{"formula": "InCuSe2", "sg": "Pbam", "xc": "r2SCAN+rVV10", "shear modulus [GPa]": 16, "Young's modulus E [GPa]": 42, "experiment": "InCuSe2 (I-42d): shear modulus 21.81 GPa (polycrystal, 295 K, from pulse-echo speeds of sound); InCuSe2 (chalcopyrite, I-42d): Young's modulus 68.8 GPa (ultrasound)"}
{"formula": "In4Sb3As", "sg": "P-43m", "xc": "r2SCAN+rVV10", "shear modulus [GPa]": 23, "Young's modulus E [GPa]": 60}